{"formula": "Lu2SbO3Br3", "sg": "C2/m", "xc": "r2SCAN+D4", "calculated VBM–CBM gap [eV]": 2.30}
{"formula": "sodium uranium oxide (Na2UO4)", "sg": "Cmmm", "xc": "DD-r2SCANH with spin-orbit coupling", "calculated VBM–CBM gap [eV]": 5.46}
{"formula": "P2Se2S", "sg": "Cmc2_1", "xc": "hybrid DFT (HSE06)", "calculated minimum vertical gap between the valence and conduction bands [eV]": 1.95}
{"formula": "V-Co-Rh-Ga compound V2Co3RhGa2", "sg": "P-4m2", "xc": "DFT (PBE)", "density [g/cm^3]": 8.63, "decomposition energy (negative if stable) [meV atom⁻¹]": 32, "cohesive energy [eV per atom]": 4.93, "density of states at the Fermi level [per eV per atom]": 0.48}
{"formula": "titanium hydride (TiH)", "sg": "C2/m", "xc": "DFT (r2SCAN)", "volume per atom [Å³ per atom]": 9.9}
{"formula": "Mg(BF4)2", "sg": "C2/m", "xc": "r2SCAN+rVV10", "calculated VBM–CBM gap [eV]": 9.23}
{"formula": "cesium niobium selenide (Cs3Nb4Se12)", "sg": "Cm", "xc": "r2SCAN+rVV10", "total magnetic moment per atom [Bohr magnetons per atom]": 0.00}
{"formula": "scandium rhodium silicide (Sc4Rh7Si6)", "sg": "I4/mmm", "xc": "DFT (r2SCAN)", "E_form [eV per atom]": -1.00}
{"formula": "IO3", "sg": "R-3", "xc": "diffusion Monte Carlo on cohesion (with LDA's fixed nodes, against r2SCAN+rVV10)", "cohesive energy correction ΔE_coh from diffusion quantum Monte Carlo [eV per atom]": -0.50}
{"formula": "lithium manganese oxide (LiMn2O4)", "sg": "Imma", "xc": "r2SCAN+U+rVV10", "total magnetic moment per atom [Bohr magnetons per atom]": 0.43}
{"formula": "sodium zinc gallium selenide (NaZn2GaSe4)", "sg": "R-3m", "xc": "r2SCAN+rVV10", "density [g/cm^3]": 5.11, "decomposition energy (negative if stable) [meV atom⁻¹]": 76, "cohesive energy [eV per atom]": 3.13}
{"formula": "SmNi3Sn2", "sg": "P6/mmm", "xc": "DFT (PBE)", "E_form [eV per atom]": -0.34}
{"formula": "Mo3B", "sg": "P6322", "xc": "DFT (r2SCAN)", "shear modulus [GPa]": 112, "E [GPa]": 294}
{"formula": "La2InSe4Cl", "sg": "Pbam", "xc": "r2SCAN+rVV10", "E_form [eV per atom]": -1.93}
{"formula": "La-Pd-Cd compound La2Pd2Cd", "sg": "P4/mbm", "xc": "DFT (PBE)", "total magnetic moment per atom [Bohr magnetons per atom]": 0.00}
{"formula": "magnesiochromite (MgCr2O4)", "experimental value": "formation enthalpy = -426.3 kcal/mol (298 K)", "xc": "DFT (r2SCAN)", "E_form [eV per atom]": -2.64}
{"formula": "EuSeO3", "sg": "P2_1/m", "xc": "r2SCAN+U, with Eu²⁺ and U = 5 eV", "energy gap Eg including the 4f states at the r2SCAN+U level [eV]": 1.79}
{"formula": "nickel chromium fluoride (NiCrF6)", "sg": "R-3", "xc": "DFT (PBE)", "largest atom-resolved magnetic moment [Bohr magnetons]": 1.72, "saturation magnetization [T]": 0.00, "spin polarization ratio at the Fermi energy (absolute value) [%]": 100}
{"formula": "KLi6AsSe2", "sg": "R-3m", "case": "compare: mixture", "xc": "RPBE", "RPBE equilibrium volume [Å³ per atom]": 19.38, "energy of formation E_f at the RPBE level [eV per atom]": -0.956}
{"formula": "YMn2O5(OH)", "sg": "Cm", "xc": "r2SCAN+rVV10", "largest atom-resolved magnetic moment [Bohr magnetons]": 2.41, "saturation magnetization [T]": 0.00, "magnetic energy difference ΔE = E_other − EFM (lowest-energy other order) [meV per magnetic atom]": -28}
{"formula": "sodium manganese oxide (NaMnO2)", "sg": "I4_1/a", "experimental value": "NaMnO2 (C2/m): ordered moment = 2.92 μB (for Mn, neutron powder diffraction)", "xc": "DFT (PBE)", "largest atom-resolved magnetic moment [Bohr magnetons]": 3.12, "saturation magnetization [T]": 0.00, "magnetic energy difference ΔE = E_other − EFM (lowest-energy other order) [meV per magnetic atom]": -46}
{"formula": "alpha-MnSe", "xc": "r2SCAN+rVV10", "total magnetic moment per atom [Bohr magnetons per atom]": 0.00}
{"formula": "Li3Zn2B2O5(BO3)", "sg": "Cm", "xc": "DFT (r2SCAN)", "total magnetic moment per atom [Bohr magnetons per atom]": 0.00}
{"formula": "sodium beryllium fluoride (NaBeF3)", "sg": "P2_1/c", "xc": "r2SCAN+rVV10", "E_form [eV per atom]": -3.35}